Calculated properties

PET-OMat-S (machine-learned potential) predicts that NiPdPtFe [No. 160] (under biaxial strain of -2% in the (10-10) plane) has a volume of 13.4 Å³/atom. PBEsol predicts that Hg<sub>2</sub>CuAuSi<sub>2</sub> [No. 22] (under 15 GPa) has a volume of 15.8 Å³/atom. CHGNet 0.3.0 (machine-learned potential) gives RuWO<sub>4</sub> [No. 47] (remark: doubtful: it relaxed to a cell whose proportions differ from the given one's by over 8%) a volume of 11.6 Å³/atom. When unstrained LiCl (Fm-3m) is measured, the volume is 17.00 Å³/atom (diffraction). MACE-MPA-0 (machine-learned potential) gives rock-salt LiCl (under biaxial strain of +3% in the (110) plane) a volume of 18.1 Å³/atom. PBEsol predicts that Sn<sub>2</sub>Pb<sub>2</sub>RbCsO<sub>7</sub> [No. 143] (uniaxially strained by +1% along [1-100]) (remark: doubtful: the cells may differ in a second way, such as a distortion that only some of them made, so their differences needn't come from the stated change) has a volume of 22.0 Å³/atom. LDA predicts that GaSbSeTe<sub>2</sub> [No. 12] has a volume of 26.8 Å³/atom. When unstrained Si3N4 (P63/m) is measured, the volume is 10.39 Å³/atom (200 K, diffraction). PBEsol gives gamma-Si3N4 [Fd-3m] (+0.8% biaxial strain in the (110) plane) a volume of 8.4 Å³/atom. When unstrained BiSCl (Pnma) is measured, the volume is 25.79 Å³/atom (diffraction). PET-OMat-S+D3(BJ) (machine-learned potential) predicts that demicheleite-(Cl) (BiSCl) (uniaxially strained by +1.5% along [001]) has a volume of 25.4 Å³/atom. MACE-MPA-0 (machine-learned potential) gives ZrHfCaBaO<sub>6</sub> [No. 47] a volume of 14.6 Å³/atom. In experiments on ZrO2 (P42/nmc), the volume is 11.13 Å³/atom (diffraction). SevenNet-l3i5 (machine-learned potential) gives t-ZrO<sub>2</sub> a volume of 11.7 Å³/atom. CHGNet 0.3.0 (machine-learned potential) gives Nb<sub>2</sub>TaP<sub>3</sub> [No. 139] (under 8 GPa) a volume of 15.4 Å³/atom. Experimentally, Ru (P63/mmc) has a volume of 13.55 Å³/atom (diffraction). PBE gives Ru [Fm-3m] a volume of 13.8 Å³/atom.